DFT results

NbIrCuAl5 (P3m1); PET-OMat-S (machine-learned potential); volume per atom 15.8 Å^3/atom
molybdenum diselenide (MoSe2) (C2/m); DFT (LDA); volume per atom 19.7 Å^3/atom
downeyite (selenium(IV) oxide); rev-vdW-DF2; volume per atom 14.7 Å^3/atom; vs measured: volume 14.65 Å³/atom (173 K, diffraction)
BeHg3STe3 (R3m); DFT-PBEsol; volume per atom 29.1 Å^3/atom
CoAg3Ti3Al (C222); DFT-PBEsol; volume per atom 15.4 Å^3/atom
LaZn3Al (I4mm), +1.6% uniaxial deformation along [110]; PET-OMat-S (machine-learned potential); volume per atom 20.3 Å^3/atom
C34H16 (P21/c), biaxially strained by -0.75% in the (001) plane; HSE06+D3; volume per atom 9.3 Å^3/atom; vs measured: unstrained C34H16 (P21/c): volume 9.23 Å³/atom (100 K, diffraction)
GdCoGe3 (Pmn21); DFT-PBEsol; volume per atom 17.7 Å^3/atom
PdPt2CoGe2 (P-6m2); DFT (LDA); volume per atom 13.6 Å^3/atom
PdAu3Sn6 (P3m1), biaxially strained by -1.6% in the (0001) plane; DFT-PBEsol; volume per atom 22.8 Å^3/atom
Au5Zn3 (P4/mmm); DFT (r2SCAN); volume per atom 16.1 Å^3/atom
BaSrZn2 (R3m); DFT (LDA); volume per atom 33.2 Å^3/atom
CaOF (C2/m); LAK; volume per atom 13.3 Å^3/atom
Au4Ga3Bi3 (P3m1), biaxially strained by -0.5% in the (0001) plane; hybrid DFT (HSE06); volume per atom 23.4 Å^3/atom
Ba3CoV2O9 (P-3m1); PET-OMat-S (machine-learned potential); volume per atom 13.0 Å^3/atom
Sc2Ag2Cu2InGa (P-4m2); DFT (r2SCAN); volume per atom 16.9 Å^3/atom
V2SiGe (Pmmm); DFT (r2SCAN); volume per atom 13.5 Å^3/atom
Ag2SrCaMg2Si2N6 (C2); DFT (r2SCAN); volume per atom 12.8 Å^3/atom
Ga5Al3Se7S (P3m1), at 2 GPa; r2SCAN+D3(BJ); volume per atom 22.9 Å^3/atom
CdSiH6 (R-3); MS2; volume per atom 9.4 Å^3/atom
C8H12 (C2/c), at 6 gigapascals; PET-MAD-S 1.6+D3(BJ) (machine-learned potential); volume per atom 6.2 Å^3/atom; vs measured: C8H12 (C2/c) at ambient pressure: volume 7.89 Å³/atom (133 K, diffraction)
Si3GeC6 (Cm), +2.4% uniaxial deformation along [100]; SevenNet-0 (machine-learned potential); volume per atom 9.8 Å^3/atom
AgIn8 (I4/mmm); PET-OMAD-S (machine-learned potential); volume per atom 24.3 Å^3/atom
Pb2Zn2S3Te (Amm2); DFT (r2SCAN); volume per atom 27.8 Å^3/atom